First-principles data

Cd$_{2}$MnSe$_{4}$Zn (space group Cm) (on the lattice of Cd2MnZnS4) was studied in GGA-PBE, where its mean nearest-neighbour (NN) spacing equals 2.437 Å and its average distance from the Se site to its 4 nearest neighbors equals 2.485 Å.
Within HSE, ordered Sn$_{0.25}$Ge$_{0.75}$Te (space group Cmmm) (remark: doubtful: the step to a band edge, which was taken from another method's bands, may not hold here) is found to have a calculated bandgap energy of 0.0 eV.
CO$_{8}$Si$_{2}$Sn (space group C2) was studied in MACE-MPA-0 (machine-learned potential) (remark: without LO-TO splitting), where its highest Γ-point phonon frequency equals 1108 cm⁻¹.
Co$_{2}$InNi (space group I4/mmm) (+2.4% biaxial strain in the (001) plane, other dimensions held) was studied in GGA-PBE, where its density of states within about 0.2 eV of the Fermi energy equals 1.371 states/eV per atom, its average electron speed at the Fermi level equals 2.168 10⁵ m/s, its spin polarisation of the electronic states near the Fermi level equals -73.94 %, its maximum spin magnetic moment on a single atom equals 1.489 μB, its energy relative to the unstrained structure equals 15.43 meV atom⁻¹ and its direction-averaged in-plane stress σ$_{ip}$ (positive for tension) equals 7.483 GPa.
Al$_{4}$Ce (space group I4/mmm) was studied in GGA-PBE, where its magnetization M equals 0.1 Bohr magnetons per atom.
hexagonal close-packed ruthenium metal was studied in PET-MAD-S 1.6 (machine-learned potential), where its elastic constant C$_{44}$ equals 131.4 GPa. When it is measured, the C44 is 180.6 GPa (hexagonal, single crystal, 298 K).
H$_{3}$KMn (space group Pm$\bar{3}$m) was studied in r²SCAN, where its ΔH$_{f}$ equals -0.2 eV/atom.
Within TPSS, a 2D sheet of ordered W$_{0.5}$Mo$_{0.5}$S$_{2}$ is found to have an ionization potential (IP) of 5.8 eV.
C$_{2}$N$_{3}$Nb$_{6}$Si (space group Amm2) was studied in LAK, where its density of states within about 0.4 eV of the Fermi energy equals 0.471 states/eV per atom.
ordered Mg$_{0.5}$Hg$_{0.5}$S (space group R3m) was studied in LDA, where its lowest ω$_{opt}$(Γ) (< 0 if imaginary) equals 43.08 cm⁻¹.
Within EAM (force field), purple plague (AuAl$_{2}$) (+1.5% uniaxial strain along [001]) (remark: without LO-TO splitting) is found to have a highest Γ-point phonon frequency of 196 cm⁻¹.
Within EAM (force field), TiAgAl2 (space group R3m) is found to have a Voigt–Reuss–Hill shear modulus of 24.53 GPa, a Young's modulus (Voigt–Reuss–Hill average) of 67.00 GPa, an elastic constant C$_{11}$ of 128.2 GPa, an elastic constant C$_{12}$ of 71.13 GPa, an elastic constant C$_{13}$ of 58.06 GPa and an elastic constant C$_{33}$ of 118.8 GPa.
Within LDA, MgPbSSe (space group R3m) (remark: without LO-TO splitting) is found to have a highest Γ-point phonon frequency of 241 cm⁻¹.
Within LDA, Zn2C (space group Fm-3m) is found to have a polycrystalline Poisson's ratio ν (Hill average) of 0.266, a polycrystalline P-wave velocity of 6.274 km s⁻¹, a v$_{t}$ (polycrystal) of 3.544 km s⁻¹ and a θ$_{D}$ from the mean sound velocity of 528.7 K.
BaSrZr2O6 (space group Amm2) was studied in GGA-PBEsol, where its average electron effective mass equals 0.53 m₀.
Within GGA-PBEsol, K2BaSnO4 (space group C2/m) (+2.4% biaxial strain in the (100) plane) is found to have a longest Sn–neighbour distance in the first coordination sphere of 2.260 Å and a lattice strain Δd/d$_{0}$ of the (100) planes of -1.015 %.
Within TPSS, Hf$_{2}$KO$_{6}$Sc (space group Amm2) (remark: doubtful: it includes the strain energy of another functional's geometry) is found to have a ΔH$_{f}$ of -3.2 eV/atom.
Within WC, MgO (space group Fm-3m) is found to have a calculated minimum direct band gap of 4.679 eV. Measurements on it find a band gap of 7.8 eV.
Within PBE+U, Li3Mn2CoO6 (space group P1) is found to have a maximum spin magnetic moment on a single atom of 3.840 μB.
Ga6N5P (space group P3m1) (+3% biaxial strain in the (0001) plane, other dimensions held) was studied in GGA-PBEsol, where its density of states within about 0.4 eV of the Fermi energy equals 0.043 states/eV per atom, its energy relative to the unstrained structure equals 24.51 meV atom⁻¹ and its direction-averaged in-plane stress σ$_{ip}$ (positive for tension) equals 9.804 GPa.
Within PBEsol0, In3GaAs4 (space group Amm2) (at 8 GPa) is found to have a calculated minimum direct band gap of 1.462 eV. As measured, In0.75Ga0.25As (alloy, F-43m) at ambient pressure has a band gap of 0.57 eV (12 K, band-to-band photoluminescence peak).
HfNbCr2Mo4 (space group P4/mmm) (+2% uniaxial strain along [001], other dimensions held) was studied in GGA-PBEsol, where its energy relative to the unstrained structure equals 6.584 meV atom⁻¹ and its σ (uniaxial, tension positive) equals 7.252 GPa.
ordered Ta$_{0.5}$Nb$_{0.5}$P (space group Pmm2) (+1% uniaxial strain along [100]) was studied in GGA-PBEsol, where its a-axis length equals 3.318 Å, its b-axis lattice constant equals 3.309 Å, its c equals 5.678 Å, its ρ equals 8.945 g cm⁻³, its mean nearest-neighbour (NN) spacing equals 2.519 Å and its shortest P–X distance (X in the first shell) equals 2.517 Å.
Within GFN1-xTB (tight binding), CuPt-ordered InP$_{0.5}$As$_{0.5}$ (space group R3m) (+1.5% biaxial strain in the (0001) plane) (remark: without LO-TO splitting) is found to have a highest Γ-point phonon frequency of 320 cm⁻¹.